DFT results

formula, space group, system, functional, remark, result, observed
Li2 O4 Rh1 Y1, "P2/m, #10", -, WC, doubtful, effective mass of electrons 1.39 m_0, -
SiO2 (silicon dioxide), "P6322, #182", "[11-20], [1-100] shear strain component = +3.38%", LDA, -, calculated lowest direct bandgap 5.418 eV, "unstrained SiO2 (P42/mnm): optical gap = 8.75 eV (single crystal, 290 K, optical absorption threshold)"
MoRu2, I4/mmm, -, HSE06, doubtful: it includes the strain energy of another functional's geometry, ΔE_f 0.15 eV/atom, -
As1 Ca1 Cd1 Na1, "F-43m, #216", -, r2SCAN, -, volume per atom 24.2 Å^3/atom, -